Simulation summary

LDA run on orthorhombic lanthanum tritelluride (LaTe3) (space group Cmcm, no. 63), atomically thin sheet, 1-layer finished: E_vac − E_F = 5.37 eV; vs measured: LaTe3 (Cmcm): work function 4.7 eV (film, 20 nm, (010) face, Kelvin probe force microscopy immediately after exfoliation)
LDA run on monoclinic Pt3Se4Te2 (space group C2/m, no. 12), (010) surface plane, 7.7 Å thin film finished: E_vac − E_F = 5.12 eV